Compound	Space group	Case	lab value	Method	Result
orthorhombic FePa2B10	Pbam	-	-	DFT-r2SCAN	density 8.32 g/cm³; energy above the lowest-energy combination of other phases -5 meV atom⁻¹; atomization energy per atom 6.62 eV atom⁻¹; DOS at E_F 0.40 per eV per atom
monoclinic PtPd2P4S2	P2_1/c	(100) surface plane	-	r2SCAN+rVV10	ionization potential (IP) 5.84 eV
NiCo2Te4	Fd-3m	spin-orbit: if heavy	-	the Boltzmann equation for a metal (on r2SCAN's electron-phonon coupling, with PBEsol's spin-orbit correction)	r2SCAN electron-phonon resistivity at 300 K, SOC-corrected where applicable 45.96 μΩ·cm; lowest principal value of ρ_e-ph at 300 K from r2SCAN with any correction for spin-orbit interaction 45.96 μΩ·cm; ratio of worst-direction to best-direction resistivity in r2SCAN, after any SOC correction 1.00; electron MFP at 300 K (r²SCAN, incl. SOC correction if any) 15.5 nm; Drude relaxation time at 300 K 21.2 fs; r2SCAN resistivity of a square wire of width 8 nm at 300 K, including any spin-orbit correction 88.6 μΩ·cm
orthorhombic SnZnO2	Cmc2_1	-	-	HSE06 with spin-orbit coupling where it matters, at 300 K	n-type DOS effective mass m_d* at the HSE06 level 0.82 m_0
rhombohedral V2NH	R-3m	-	-	DFT-r2SCAN	V/N 8.0 Å3/atom
triclinic yttrium tungstate	P-1	gap: HSE06, wavelength: 420, thickness: 500	-	DFT-r2SCAN	theoretical Kane energy parameter of the lowest vertical band-to-band transition 0.03 eV
monoclinic Ge2B2O7	C2/m	-	-	DFT-r2SCAN	net spin moment 0.00 Bohr magnetons per atom
tetragonal protactinium dicarbide	I4/mmm	-	-	DFT-r2SCAN	theoretical E_g 0.00 eV
HfTaP2	Imm2	(015) surface	-	DFT-r2SCAN	E_surf 1.99 J m-2
triclinic Hf7CeO16	P1	temperature: 300	-	Boltzmann equation in PET-OMat, on a structure that the potential relaxed and DFT didn't	mean phonon thermal conductivity κ_ph at 300 K from the Peierls-Boltzmann equation with a learned interatomic potential 4.34 W/mK; κ_L along the highest-κ_L direction (BTE, MLIP, 300 K) 4.73 W/mK; lattice thermal conductivity along the least conductive direction at 300 K (BTE, machine-learned potential) 4.10 W/mK; MLIP-based Boltzmann-transport lattice thermal conductivity anisotropy (highest/lowest direction) at 300 K 1.15; Tr(κ_L)/3 of the isotope-pure crystal at 300 K from the phonon Boltzmann equation with an ML interatomic potential 4.35 W/mK; average phonon linewidth-to-frequency ratio at 300 K from the Boltzmann transport equation with a machine-learned interatomic potential 2.47 %
monoclinic ZnCu2SiSe2S2	C2	-	-	DFT-r2SCAN	phononic thermal conductivity κ_ph parallel to the crystallographic a axis at 300 K from the BTE at the r2SCAN level 5.67 W/mK; lattice thermal conductivity along the b axis at 300 K (BTE, r2SCAN) 5.68 W/mK; lattice thermal conductivity along the c axis at 300 K (BTE, r2SCAN) 5.82 W/mK; MFP below which phonons contribute 50% of κ_lat at 300 K (r²SCAN, BTE) 174.7 nm; isotropic average of the lattice thermal conductivity tensor at 300 K without isotopic disorder (phonon Boltzmann equation, r2SCAN meta-GGA) 5.76 W/mK; proportion of heat-carrying phonon scattering due to four-phonon interactions in an r2SCAN BTE calculation at 300 K 12.1 %
orthorhombic Ga2LiPS2	Cmc2_1	-	-	r2SCANh	theoretical E_g 2.84 eV
Co3Al2Ge2	R-3m	-	-	DFT-r2SCAN	Δω = ω(compressed) − ω_0 of the highest Raman-active mode at 1% linear compression 19.2 cm⁻¹
rhombohedral BiYO3	R3c	-	BiYO3 (defective fluorite-type cubic, Fm-3m): smallest direct gap = 3.6 eV (film, spectroscopic ellipsometry and optical transmission)	HSE06 with spin-orbit coupling	HSE06+SOC band gap 3.96 eV; HSE06 spin-splitting energy ΔE at the VBM 0.000 meV; CB-edge spin splitting Δ_c from HSE06 308 meV; HSE06 k-linear spin-splitting coefficient at the CBM 1.21 eV Å; HSE06 Rashba fraction of the CBM spin texture 65 %; uniaxial spin fraction at the CB edge (HSE06) 98 %
hexagonal Bi2CoTi6	P-62m	-	-	DFT-PBEsol	modulus of elasticity in shear 61 GPa; Young's modulus 155 GPa
Ru2Ir3	R-3m	-	-	DFT-r2SCAN	V/N 13.9 Å3/atom